Computed values

Formula & Symmetry & System & Theory & Remark & Result & experimental value \\
\hline
AlC$_{2}$Ti$_{3}$ & P6$_{3}$/mmc, #194 & - & optB86b-vdW & - & compressional wave velocity v$_{p}$ 8.89 km/s; transverse elastic wave velocity 5.53 km/s; Debye temperature 779 K & longitudinal speed of sound = 8.88 km/s (polycrystal, ultrasonic pulse-echo), transverse speed of sound = 5.44 km/s (polycrystal, ultrasonic pulse-echo), Debye temperature = 758 K (polycrystal, from elastic constants, ultrasonic pulse-echo) \\
hexagonal CuSe & - & - & B3LYP & - & E$_{form}$ -0.23 eV/atom & formation enthalpy = -39.5 kJ/mol (298 K) \\
pyrite-type NiS$_{2}$ & - & - & r²SCAN & - & incompressibility 94 GPa & bulk modulus = 109 GPa (vaesite, linear P-V fit to 4 GPa, static compression) \\
CuMg$_{2}$ & Fddd, #70 & - & vdW-DF3-opt2 & - & volume per atom 17.8 Å³ per atom & volume = 18.22 Å³/atom (diffraction) \\
BiO$_{9}$SmW$_{2}$ & Pnma, #62 & - & HSEsol & 4f levels left out & calculated E$_{g}$^dir 4.44 eV & - \\
rhombohedral B$_{4}$C & R$\bar{3}$m, #166 & on the r2SCAN structure & r2SCAN0 & - & calculated E$_{g}$^dir 3.43 eV & band gap = 2.0 eV (icosahedral) \\
Bi$_{2}$O$_{5}$Sr$_{2}$ & Pnma, #62 & - & DFT-LDA & - & calculated VBM–CBM gap 2.22 eV & - \\
calcite-type CFeO$_{3}$ & - & - & PBE, under hydrostatic pressure & - & incompressibility 103 GPa & bulk modulus = 117 GPa (calcite structure, powder, 300 K, high-pressure XRD) \\
BCMo$_{2}$ & Cmcm, #63 & - & HSE & - & Debye temperature 754 K & Debye temperature = 529 K (complex orthorhombic, calorimetric, nominal composition) \\
FeOCl & Pmmn & - & PET-OMATPES (a learned potential that was trained on r2SCAN), at its own relaxed structure and not DFT's & - & E$_{form}$ -1.33 eV/atom & formation enthalpy = -97.65 kcal/mol (298 K) \\
Ag8SnSe6 & Pmn21 & - & SCAN & it relaxed far from the starting structure & E$_{form}$ -0.16 eV/atom & formation enthalpy = -320.4 kJ/mol (EMF with Ag4RbI5 solid electrolyte) \\
FeSi2 & Cmce & - & OFR2 & - & a-axis lattice constant 9.818 Å; unit-cell parameter b 7.707 Å; unit-cell parameter c 7.757 Å & a = 9.877, b = 7.814, c = 7.83 Å (beta, orthorhombic, Cmce setting, powder XRD, on the paper's own axes) \\
inverse spinel In$_{2}$MgS$_{4}$ & Imma, #74 & - & BLYP & in the model cell's axes, which needn't be the real crystal's & C$_{11}$ 103 GPa; C$_{12}$ 24.3 GPa; C$_{13}$ 47.8 GPa; C$_{33}$ 76.2 GPa; C$_{44}$ 36.3 GPa; C$_{66}$ 14.0 GPa & - \\
BLiO$_{3}$Sr & P2$_{1}$/c, #14 & - & HSE & - & a-axis lattice constant 6.600 Å; unit-cell parameter c 7.798 Å; angle between the a and c axes 123.79 ° & a = 6.476, b = 6.684 Å (diffraction, on the paper's own axes) \\
MnO$_{4}$Pb$_{2}$ & P$\bar{4}$2$_{1}$c, #114 & on the r2SCAN+U structure & r2SCAN0 & - & calculated E$_{g}$^dir 3.60 eV & - \\
corundum-type Ti2O3 & R-3c & - & r2SCAN+rVV10 & - & cohesive energy 6.90 eV/atom & cohesive energy = 6.641 eV per atom (heats of formation) \\
ZnS2 & Pa-3 & - & rVV10 & - & calculated E$_{g}$^dir 1.63 eV & - \\
CsS$_{2}$Sb & P2$_{1}$/c, #14 & - & revPBE & - & volume per atom 49.4 Å³ per atom & volume = 32.64 Å³/atom (diffraction) \\
Ni3TeO6 & R3 & - & PBE+U & - & E$_{form}$ -1.28 eV/atom & formation enthalpy = -1265 kJ/mol (powder, 298 K, transpiration vapour pressure) \\
BaI$_{4}$O$_{12}$Pd & P1, #1 & - & GGA-PBEsol & - & volume per atom 16.1 Å³ per atom & volume = 16.60 Å³/atom (293 K, diffraction) \\
sylvanite AgAuTe$_{4}$ & - & - & PBEsol, Reuss's bound at 300 K, on the crystal relaxed again in that & - & incompressibility 32 GPa & bulk modulus = 41.1 GPa (low-pressure monoclinic P2/c, single crystal, 300 K, high-pressure XRD) \\
fcc Au & - & - & rev-vdW-DF2 & - & a-axis lattice constant 4.127 Å & a = 4.08 Å (fcc) \\
γ-CsI$_{3}$Pb & - & - & B3LYP & - & a-axis lattice constant 9.234 Å; unit-cell parameter b 12.809 Å; unit-cell parameter c 8.910 Å & a = 10.45, b = 4.796, c = 17.76 Å (single crystal, 295 K, single-crystal X-ray diffraction, on the paper's own axes) \\
GeO$_{4}$Zr & I4$_{1}$/a, #88 & - & PBE0 & - & volume per atom 10.4 Å³ per atom & volume = 10.41 Å³/atom (diffraction) \\
half-Heusler NiSbY & - & - & HSE06+D3 & - & E$_{form}$ -1.16 eV/atom & - \\
rock-salt RbCl & Fm-3m & - & vdW-DF-cx & - & volume per atom 35.8 Å³ per atom & volume = 35.60 Å³/atom (diffraction) \\
Cs$_{3}$Cu$_{2}$I$_{5}$ & Pnma, #62 & - & HSEsol & - & a-axis lattice constant 10.091 Å; unit-cell parameter b 11.551 Å; unit-cell parameter c 14.290 Å & a = 10.174, b = 11.653, c = 14.362 Å (diffraction, on the paper's own axes) \\
B$_{3}$Ca$_{4}$GdO$_{10}$ & Cm, #8 & - & r2SCAN0 & - & m$_{spin}$(Gd) 6.88 Bohr magnetons & - \\
SrGa2O4 & P21/c & - & PBE0 & of the electrons alone, at long wavelengths & index of refraction 1.74; birefringence 0.0388 & - \\
Mn7SiO12 & I41/acd & - & revTPSS & - & E$_{form}$ -1.85 eV/atom & formation enthalpy = -4260 kJ/mol, or -2.2076 eV/atom (braunite, 298.15 K) \\
dolomite CaMg(CO3)2 & R-3 & - & optB88-vdW & - & incompressibility 96 GPa & bulk modulus = 94.9 GPa (dolomite) \\
A15 GaMo$_{3}$ & - & - & rev-vdW-DF2 & - & volume per atom 15.1 Å³ per atom & volume = 15.11 Å³/atom (300 K, diffraction) \\